We ran r2SCAN+U+rVV10 on monoclinic TiICl$_2$ [C2/m, #12] and found that its volume is 28.5 Å³ per atom. When monoclinic IrTe$_2$I [P2$_1$/c, #14] is calculated with r2SCAN+D4, the volume is 28.5 Å³ per atom. When tetragonal Zr$_2$AgH$_2$ [I4/mmm, #139] is calculated with rev-vdW-DF2, the volume is 13.4 Å³ per atom. When tetragonal Sr$_3$WN$_4$ [P$\bar{4}$2$_1$c, #114] is calculated with DFT-PBE, the volume is 17.7 Å³ per atom. We ran r2SCAN+U on tetragonal K$_5$Mn$_3$F$_{12}$ [P4/m, #83] and found that its volume is 15.5 Å³ per atom. We ran DFT (r2SCAN) on tetragonal RbTaNiAs$_2$ [I$\bar{4}$m2, #119] and found that its volume is 23.4 Å³ per atom. We ran r2SCAN+rVV10 on Ac2NCl3 [Ibam] and found that its volume is 26.4 Å³ per atom. We ran DFT (r2SCAN) on triclinic Cs$_3$YF$_6$ [P$\bar{1}$, #2] and found that its volume is 23.8 Å³ per atom. In experiments on Cs3YF6 (I4/mmm), the volume is 23.21 Å³/atom (diffraction). When hexagonal Rh$_3$Sn$_2$ [P$\bar{6}$m2, #187] is calculated with DFT-PBE, the volume is 18.3 Å³ per atom. When orthorhombic Be$_3$PN [Imma, #74] is calculated with DFT (r2SCAN), the volume is 9.0 Å³ per atom. We ran r2SCAN+rVV10 on CaAgSn2Te4 [P4/mmm] and found that its volume is 29.8 Å³ per atom. We ran DFT (r2SCAN) on rhombohedral Cs$_4$MgBi$_2$ [R$\bar{3}$m, #166] and found that its volume is 59.6 Å³ per atom.